Computed values

Ca2NbMoO6 in P2_1/c was studied in DFT-r2SCAN, where its formation energy per atom equals -2.90 eV per atom.
ZrSi2N4 in R-3 was studied in DFT-r2SCAN, where its magnetization M equals 0.00 Bohr magnetons per atom.
ZrNb3Fe8 in P-4m2 (double counting: fixed, bands: r2scan, kelvin: 600) was studied in r²SCAN+DMFT at 600 K with a fixed double counting, where its smaller of the magnetic-ion shares of the valence and conduction band edge states in DMFT, taken as 0 when no gap exists or a wide band sets it equals 0.00 %.
CuFeO2 in Pna21 was studied in r²SCAN+U, where its calculated direct band gap equals 1.25 eV.
Within DFT-r2SCAN, GdBiO3 in Cc is found to have a ρ_calc of 8.56 g/cc, an energy relative to the most stable decomposition products of 112 meV/atom and an energy of cohesion of 5.39 eV per atom.
Within DFT-r2SCAN, ScGaSiO5 in P4mm is found to have a ρ_calc of 4.11 g/cc, an energy relative to the most stable decomposition products of 271 meV/atom and an energy of cohesion of 5.96 eV per atom.
Within r²SCAN+rVV10, KMgP in P4/nmm is found to have a formation energy per atom of -0.82 eV per atom.
Sc2O2Se in P-3m1 was studied in r²SCAN+rVV10, where its average volume per atom equals 14.2 Å3/atom.
Within r²SCAN+U, AgV2O5 in P2_1/c is found to have a magnetization M of 0.00 Bohr magnetons per atom.
In2TeO6 in P321 (no spin) was studied in DFT-r2SCAN, where its average volume per atom equals 12.4 Å3/atom.
ordered Ga0.6Al0.4N in Cmc2_1 was studied in DFT-r2SCAN, where its formation energy per atom equals -1.04 eV per atom.
Zn4CO in P1 was studied in DFT-r2SCAN, where its average volume per atom equals 13.2 Å3/atom.
Within DFT-r2SCAN, sodalite-type ZnO is found to have a magnetization M of 0.00 Bohr magnetons per atom. In experiments on ZnO (P63mc), the saturation moment per atom is 0.0045 μB (298 K, defect-induced, 480 nm sputtered oxygen-tuned film; thicker films diamagnetic, SQUID magnetometry).
GaTi4SbO12 in P2_12_12 was studied in r²SCANh, where its magnetization M equals 0.00 Bohr magnetons per atom.
LiPN2 in I-42d was studied in DFT-r2SCAN, where its rigidity modulus equals 107 GPa and its Young's modulus equals 258 GPa.
CuBeO2 in P42/mmc was studied in r²SCAN+U+rVV10, where its largest local moment equals 0.65 μ_B, its saturation magnetization equals 0.00 T and its magnetic energy difference ΔE = E_other − EFM (lowest-energy other order) equals -11 meV per magnetic atom.
As2O3F4 in C2/c was studied in DFT-r2SCAN, where its average volume per atom equals 12.1 Å3/atom.
Within DFT-r2SCAN, Co4Mn4Si7PN16 in P-4 is found to have a magnetization M of 0.28 Bohr magnetons per atom.
Within DFT-r2SCAN, Sr2MoOS3 in P-1 is found to have a formation energy per atom of -1.99 eV per atom.
BeAl2O4 in Pnma was studied in a learned potential, quasi-harmonic to first order, on a structure that the potential relaxed and DFT didn't, where its average linear thermal expansion coefficient at 300 K (machine-learning potential) equals 5.3 ppm/°C, its MLIP-predicted mean CLTE, 300 K to 1000 K equals 7.6 ppm/°C, its Grüneisen parameter γ at 300 K (MLIP) equals 1.23, its constant-volume temperature derivative of pressure at 300 K from a machine-learned force field equals 3.72 MPa/K, its axial thermal expansivity along a at T = 300 K using a machine-learned force field equals 5.6 ppm/°C and its MLIP-predicted axial thermal expansion coefficient αb at 300 K equals 5.6 ppm/°C. Experimentally, it has a linear thermal expansion coefficient of 6.5 10⁻⁶/K (single crystal) and a Grüneisen parameter of 1.272 (olivine, 298 K, ultrasonic pulse).
NbFe2Au7 in P4/nmm was studied in DFT-r2SCAN, where its average volume per atom equals 16.4 Å3/atom.
Within r²SCAN+U, LuFe2CrO6 in P1 is found to have a bulk modulus B of 204 GPa.
ordered MgSb0.75As1.25 in Cm was studied in r²SCAN+rVV10, where its average volume per atom equals 23.5 Å3/atom.
Mn2GeSe4 olivine was studied in r²SCAN+rVV10, where its average volume per atom equals 23.0 Å3/atom. When it is measured, the volume is 23.35 Å³/atom (diffraction).